First-principles data

At the DFT-PBE level, the (11-20) surface of ZnLa2P2Te (P-6m2) (4.6 Å film) shows an ionization potential of 4.8 eV.
At the DFT-PBE level, neutral B_i in Mo1 N4 W3 (P3m1, No. 156) (32-atom cell) shows a largest displacement of a host atom of 1.067 Å.
According to DFT-PBE, the (010) Co1 Cu1 Ge1 Si1 surface (Pmn21, No. 31) (5.6 Å film) has a work function φ of 4.8 eV.
According to DFT (LDA), As3 Bi1 Cu4 S4 (Pm, No. 6) has a density of states within about 0.4 eV of the Fermi energy of 0.132 states/eV per atom.
According to DFT-PBE, neutral K_i in Au4 K1 Sn2 (I4/mcm, No. 140) (28-atom cell, from the pure elements) has a defect formation energy of 0.7 eV.
According to DFT-PBE, the (100) MnP-type vanadium monosulfide surface (11.7 Å film) has a density of states within about 0.2 eV of the Fermi energy of 0.869 states/eV per atom.
At the DFT-PBEsol level, Hg_Au (site 4 of 5) in Ag9 Au5 (P3m1, No. 156) (20% Hg) (remark: doubtful) shows a c-axis length of 33.04 Å.
According to DFT-PBE, the (11-20) w-indium nitride surface (5.3 Å film) has a surface energy per unit area of 1.3 J/m2.
According to DFT-PBE, the (010) Al1 Au1 S3 surface (Cc, No. 9) (22.5 Å film) has an electron affinity χ of 5.8 eV.
According to DFT-PBEsol, Fe_Ni in Ni1 Si1 V1 (F-43m, No. 216) (25% Fe) has an a of 5.401 Å, an average nearest-neighbor distance at the 8-coordinate dopant site of 2.316 Å and a ΔV_atom/V_atom of -1.092 %.
At the DFT-r2SCAN level, As substituting for C in zinc-blende GeC (F-43m) (1 in 16) shows a substitutional energy of 2.6 eV.
At the MACE-MPA-0+D3(BJ) (machine-learned potential) level, a 2D sheet of 1T-hafnium diselenide (4 layers) shows a cleavage energy of 0.5 J/m2.
According to DFT-PBE, 1T-SnSSe has a calculated band gap of 0.7 eV. When SnSSe (alloy, P-3m1) is measured, the band gap is 1.59 eV (nanostructure, diffuse reflectance).
According to DFT-PBE, the (11-20) Pb1 S3 Sn4 Te2 surface (R3m, No. 160) (8.6 Å film) has a mean NN distance of 2.767 Å, a distance between the top and bottom atomic planes of the slab of 7.001 Å and a shortest interatomic distance of 2.624 Å.
At the DFT-PBEsol level, the (11-20) trigonal dititanium carbide surface (R-3m, No. 166) (4.6 Å film) shows a work function φ of 2.7 eV.
According to DFT-r2SCAN, Zr2TiSi3O12 (P2) (remark: doubtful: it includes the strain energy of another functional's geometry) has a formation energy per atom of -3.2 eV/atom.
At the DFT-r2SCAN level, the (11-20) Cd1 S5 Zn4 surface (R3m, No. 160) (5.8 Å film) (remark: doubtful: it includes the strain energy of another functional's geometry) shows a surface energy per unit area of 0.5 J/m2.
According to DFT (LDA), a neutral In vacancy (next to 1 As and 3 P) in In2PAs (R3m) (28-atom cell) (remark: doubtful: the moment doesn't fit the electron count, so bands are partly filled on this k-mesh) has a total spin magnetic moment of the cell of 1.619 μB and a max. atomic spin moment ms of 0.274 μB.
According to DFT-PBEsol, Zn_In in Al3 Ga1 In2 N6 (P31m, No. 157) (1 in 6) (remark: doubtful: it includes the strain energy of another functional's geometry) has a substitutional energy of 1.0 eV.
At the r2SCAN+D3(BJ)-ATM level, O3 S5 Zr4 (Pm, No. 6) (remark: doubtful: the cell and its end members may not have kept one structure) shows a ΔH_mix relative to ZrO2 (Pnma) and ZrS2 (Pnma) of 101.3 meV atom⁻¹.
At the DFT-PBEsol level, the (110) Co1 Mn1 Ni1 Pd1 surface (Pmm2, No. 25) (6.4 Å film) shows a work function φ of 4.9 eV.
At the DFT-PBE level, Rb2HfF6 (P-3m1) shows a volume of 18 A^3/atom. When it is measured, the volume is 17.43 Å³/atom (diffraction).
At the DFT (LDA) level, a 2D sheet of 1T-tin diselenide (P-3m1, No. 164) (3 layers) shows a cleavage energy of 0.2 J/m2.
At the rSCAN level, a 2D sheet of Nb3 Se8 Ta1 shows a work function φ of 5.7 eV.